First-principles data

CdCu2SiTe4 (Ama2, #40), under +4.5% shear between [100] and [010]; MS1; theoretical bandgap: 0.52 eV
BaPr2Sc2O7 (I4/mmm); MACE-MPA-0 (machine-learned potential); ΔE_f: -3.46 eV/atom
Cu3SbS4 (Amm2, #38), Imm2-type ordering; SevenNet-l3i5 (machine-learned potential) (remark: doubtful: a label or description may not fit the structure that was computed); cell volume per atom: 19.3 Å^3/atom [measured: Cu3SbS4 (I-42m): volume 19.49 Å³/atom (diffraction)]
Sc2BaTe4O12 (P-1, #2); r2SCAN; cell volume per atom: 16.9 Å^3/atom
RhRbSe2 (R-3m, #166); PET-OMat-S (machine-learned potential); incompressibility: 50 GPa
Zn2Co3B2 (Cmmm, #65), opposite spins on successive (100) layers; HSE06; theoretical bandgap: 0.00 eV
Cu2Ag3Ni2 (C2/m, #12); TM; N(E) within ~0.2 eV of E_F: 0.506 states/eV per atom
GaCu3 (Fm-3m, #225); r2SCAN; N(E) within ~0.2 eV of E_F: 0.258 states/eV per atom; average band velocity magnitude at E_F: 12.21 10⁵ m/s
In5Zr4Zn (P4/mmm, #123); PET-OMAD-S (machine-learned potential) (remark: without LO-TO splitting); maximum zone-center phonon frequency (no LO-TO splitting): 191 cm^-1
Al2W3Nb2Ta (C2, #5); PBEsol; ΔE_f: -0.12 eV/atom
WPd7 (I4/mmm), at 3 GPa; GFN1-xTB (tight binding); cell volume per atom: 15.5 Å^3/atom
beta-HgS (F-43m), +3.6% uniaxial strain along [110], other dimensions held; AM05; E_strain: 8.652 meV per atom; stress along the uniaxial loading direction (positive for tension): 2.887 GPa
CoCa2O3Br (P4/nmm, #129); r²SCAN+D3(BJ); conduction-band effective mass: 0.47 m0
Ga2Al2P3Sb (Cm); LAK (remark: doubtful: it includes the strain energy of another functional's geometry); ΔE_f: -0.51 eV/atom
ZnSn5Se3Te3 (P3m1, #156); HSE06 (remark: doubtful: it includes the strain energy of another functional's geometry); ΔE_f: -0.20 eV/atom
Cu6Co (R-3, #148); PBEsol; single-crystal elastic constant C13: 105.8 GPa; single-crystal elastic constant C33: 305.9 GPa; single-crystal elastic constant C44: 55.81 GPa; maximum local spin moment: 1.327 Bohr magnetons; polycrystalline Poisson's ratio ν (Hill average): 0.333; polycrystalline longitudinal elastic wave velocity v_l: 5.282 km s⁻¹